Simulation summary

MgGeO$_2$ (Pm); LDA (remark: doubtful: it includes the strain energy of another functional's geometry); formation energy: -1.97 eV per atom
AgSe$_3$ (Im$\bar{3}$m); r2SCAN+D4; formation energy: 0.04 eV per atom
orthorhombic platinum monogermanide; GGA-PBE; formation energy: -0.47 eV per atom; vs experiment: formation enthalpy -91 kJ/mol (by direct synthesis calorimetry)
chromium silicon telluride (R$\bar{3}$), two-dimensional (2D) nanosheet, 1 monolayer; rev-vdW-DF2; formation energy: -0.05 eV per atom